How well do first-principles methods describe C7H5ClN2O2 (P-1)?

Volume: expt.: 12.06 Å³/atom (298 K, diffraction) | calculated: r²SCAN+rVV10 11.09 Å³/atom